Simulation summary

| Formula | Symmetry | Theory | Bulk modulus [GPa] | experiment |
|---|---|---|---|---|
| Ni2CuAu5 | P2/m | EAM (force field) | 153 | - |
| SnPtS2Se2 | C2/m | PET-MAD-S 1.6+D3(BJ) (machine-learned potential) | 42 | - |
| LaY3Ge2I4 | Pm | PBE+D3(BJ) | 26 | - |
| ScBr2Cl | Pm | DFT-PBEsol | 9 | - |
| Al2InB3Sb5As | P1 | PET-OMat-S (machine-learned potential) | 60 | - |
| vacancy-ordered double perovskite rubidium hexachlorostannate | - | DFT-PBEsol | 13 | - |
| In3GaScAlN6 | Cm | MACE-MPA-0 (machine-learned potential) | 124 | - |
| Cd3ZnTeSe3 | R3m | SevenNet-0 (machine-learned potential) | 44 | - |
| BiSbSe3 | R3m | MACE-MPA-0+D3(BJ) (machine-learned potential) | 36 | - |
| Ga5AlN3As3 | Pm | DFT-PBEsol | 106 | - |
| CoNiGeSi | P21/m | SevenNet-0 (machine-learned potential) | 144 | - |
| alpha-tin | Fd-3m | DFT-PBEsol | 42 | bulk modulus = 42.6 GPa (α (diamond cubic)) |
| Hf8C5 | R-3m | MACE-MPA-0 (machine-learned potential) | 187 | - |
| Ti3CN2 | P-3m1 | DFT-PBEsol | 288 | - |
| Ga6P3As2Sb | P3m1 | DFT-PBE | 63 | - |
| ordered In0.5Al0.5P0.5Sb0.5 | P3m1 | PET-OMAD-S (machine-learned potential) | 56 | - |
| ordered Zn0.125Hg0.375Cd0.5Te | C2 | Stillinger-Weber (force field) | 44 | - |
| Al2NP | R3m | DFT-PBEsol | 109 | - |
| Ta2W2CN3 | P3m1 | DFT-PBEsol | 379 | - |
| ordered TiPtSi0.25Ge0.75 | P-43m | DFT-PBEsol | 170 | - |
| Sn2SiGe3 | P3m1 | DFT-PBEsol | 60 | - |
| ordered In0.2Ga0.4Al0.4P | Imm2 | DFT (LDA) | 86 | - |
| Ti2WSi3Ge3 | C2 | PET-OMAD-S (machine-learned potential) | 151 | - |
| ordered In0.5Al0.5N | P3m1 | PET-OMat-S (machine-learned potential) | 148 | - |
| HfTi3NbN5 | Imm2 | MACE-MPA-0 (machine-learned potential) | 256 | - |
| Ti3Ge2Si4 | C222 | SevenNet-l3i5 (machine-learned potential) | 139 | - |
| ordered Al0.5Ga0.5H3 | Imma | revPBE+D3(BJ) | 32 | - |
| aluminum arsenide | - | DFT-PBEsol | 72 | bulk modulus = 74 GPa (X-ray diffraction in a diamond anvil cell) |
| Ru2PtNi | Cm | MACE-MPA-0 (machine-learned potential) | 260 | - |
| Na3LiH4 | Pm-3m | r2SCAN+D3(BJ)-ATM | 28 | - |
| Co3PdSi4 | R3 | SevenNet-l3i5 (machine-learned potential) | 216 | - |
| Al3PAsSb | P3m1 | MACE-MPA-0 (machine-learned potential) | 72 | - |